Computed values

Ta₅Nb₂ in R-3m by PET-OMAD-S (machine-learned potential) → volume 18 Å³/atom
ZnTeO₄ in P2/c by hybrid DFT (HSE06) → shortest distance from O to its first shell of neighbours 1.843 Å, longest distance from O to its first shell of neighbours 2.206 Å
AuCd in Pnma by rMS-RPBEl → formation energy -0.2 eV/atom; vs experimental value: AuCd (Pm-3m): formation enthalpy -37.8 kJ/mol
Ca₂NH in R-3m by DFT (PBEsol) → volume 16 Å³/atom; vs experimental value: Ca2NH (Fd-3m): volume 16.28 Å³/atom (293 K, diffraction)